{"formula": "LuRh3B", "sg": "Pm-3m", "xc": "DFT (PBE)", "volume [Å³ per atom]": 14.5, "observed": "volume 14.16 Å³/atom (diffraction)"}
{"formula": "Hf3Al3C5", "sg": "P63/mmc, #194", "case": "-1% (10-10) biaxial strain", "xc": "DFT (PBE)", "volume [Å³ per atom]": 11.8}
{"formula": "B2 AlNi", "sg": "Pm-3m, #221", "case": "+3% (111) biaxial strain", "xc": "DFT (PBE)", "volume [Å³ per atom]": 12.7, "observed": "unstrained AlNi (Pm-3m): volume 11.96 Å³/atom (diffraction)"}
{"formula": "Ga2AlPAs2", "sg": "I-4m2, #119", "xc": "r2SCAN+D3(BJ)", "volume [Å³ per atom]": 21.8}
{"formula": "ZrO2", "sg": "P42/nmc", "case": "+2.4% uniaxial strain along [001]", "xc": "DFT (PBEsol)", "volume [Å³ per atom]": 11.3, "observed": "unstrained ZrO2 (P42/nmc): volume 11.16 Å³/atom (diffraction)"}
{"formula": "ZrNbO4", "sg": "P-4m2, #115", "case": "-0.75% (001) biaxial strain", "xc": "r2SCAN meta-GGA", "volume [Å³ per atom]": 10.8}
{"formula": "SrCaFeNbO6", "sg": "F-43m", "case": "at 20 GPa", "xc": "DFT (PBE)", "volume [Å³ per atom]": 10.8}
{"formula": "ordered Sn0.25Si0.25Ge0.5", "sg": "R3m, #160", "case": "+0.8% (0001) biaxial strain", "xc": "GFN1-xTB (tight binding)", "volume [Å³ per atom]": 25.6}
{"formula": "Ni5Zn4Sn", "sg": "P4/mmm", "xc": "PET-OMat-S (machine-learned potential)", "volume [Å³ per atom]": 12.8}
{"formula": "fcc Cd", "xc": "PET-OMAD-S (machine-learned potential)", "volume [Å³ per atom]": 20.7, "observed": "Cd (P63/mmc): volume 21.59 Å³/atom (diffraction)"}
{"formula": "Ca6As2Cl3Br3", "sg": "P-4m2, #115", "xc": "PET-OMAD-S (machine-learned potential)", "volume [Å³ per atom]": 27.5}
{"formula": "CuPt-ordered In0.5Ga0.5Sb", "xc": "MACE-MPA-0 (machine-learned potential)", "volume [Å³ per atom]": 33.0}